{"formula": "FeCuGaAl", "sg": "No. 99", "case": "at 8 GPa", "xc": "CHGNet 0.3.0 (machine-learned potential)", "average volume per atom [Å³/atom]": 11.9}
{"formula": "PbO", "sg": "No. 225", "xc": "rev-vdW-DF2", "relative total energy (Cmce phase taken as zero) [meV atom⁻¹]": 122.8}
{"formula": "InGa3Sb4", "sg": "Amm2", "xc": "PBE+D3", "formation energy from the elements [eV per atom]": -0.14}
{"formula": "zinc blende AlP", "sg": "No. 216", "case": "+1.6% uniaxial strain along [110], other dimensions held", "xc": "r2SCAN meta-GGA", "remark": "without LO-TO splitting", "highest optical phonon frequency at Γ [cm^-1]": 434, "lab value": "unstrained AlP (zincblende, F-43m): zone-centre TO phonon 54.62 meV (300 K)"}
{"formula": "CrCl6", "sg": "No. 229", "case": "on the lattice of MoCl6", "xc": "DFT-LDA", "remark": "doubtful: the smearing may have much effect on the result", "highest spin magnetic moment among all atomic sites [Bohr magnetons]": 0.192}
{"formula": "wurtzite ZnS", "sg": "No. 186", "xc": "PBE+D3", "single-crystal elastic constant C33 [GPa]": 151.1, "single-crystal elastic constant C44 [GPa]": 28.39, "lab value": "C33 140 GPa (single crystal, ultrasonic), C44 28 GPa (single crystal, ultrasonic)"}
{"formula": "MgO", "case": "2D slab", "xc": "SevenNet-l3i5 (machine-learned potential)", "highest Gamma-point phonon wavenumber of the calculated cell [cm^-1]": 640.7}
{"formula": "Ruddlesden–Popper KLaTiO4", "case": "-0.8% biaxial strain in the (001) plane", "xc": "GGA-PBEsol", "electron effective mass m* [m0]": 0.80}
{"formula": "Fe4SnSi3", "sg": "R3", "xc": "GGA-PBE", "density of electronic states g(E) within roughly 0.2 eV on either side of the Fermi level [states/eV per atom]": 0.837, "spin polarisation in the vicinity of the Fermi level [%]": -74.32, "highest spin magnetic moment among all atomic sites [Bohr magnetons]": 1.512}
{"formula": "GaBNP", "sg": "No. 187", "xc": "r²SCAN+D4", "formation energy from the elements [eV per atom]": -0.15}
{"formula": "ScInYGaN4", "sg": "No. 10", "xc": "PET-OMat-S (machine-learned potential)", "polycrystalline shear modulus in the Voigt-Reuss-Hill approximation [GPa]": 100.1, "Young's modulus (Voigt–Reuss–Hill average) [GPa]": 248.2}
{"formula": "KLaO2", "sg": "R-3m", "case": "+3.6% biaxial strain in the (10-10) plane", "xc": "DFT-LDA", "remark": "without LO-TO splitting", "highest optical phonon frequency at Γ [cm^-1]": 410}
{"formula": "ZrSSe", "sg": "P-6m2", "xc": "GFN1-xTB (tight binding)", "remark": "doubtful: it relaxed to a cell whose proportions differ from the given one's by over 8%", "density of electronic states g(E) within roughly 0.2 eV on either side of the Fermi level [states/eV per atom]": 0.276}
{"formula": "SrPbHfTiO6", "sg": "No. 47", "case": "-1.5% biaxial strain in the (001) plane", "xc": "PET-OMAD-S+D3(BJ) (machine-learned potential)", "average volume per atom [Å³/atom]": 12.4}
{"formula": "ordered Sn0.2Si0.8C", "sg": "No. 44", "xc": "GGA-PBE", "a [Å]": 3.184, "lattice constant b [Å]": 16.00, "c-axis lattice parameter [Å]": 4.514, "theoretical density [g/cm^3]": 4.204, "average nearest-neighbour interatomic distance [Å]": 1.915, "d_min(Sn–first shell) [Å]": 2.123}
{"formula": "Ag3NbS4", "sg": "No. 215", "xc": "GGA-PBEsol", "ε(0)": 5.6}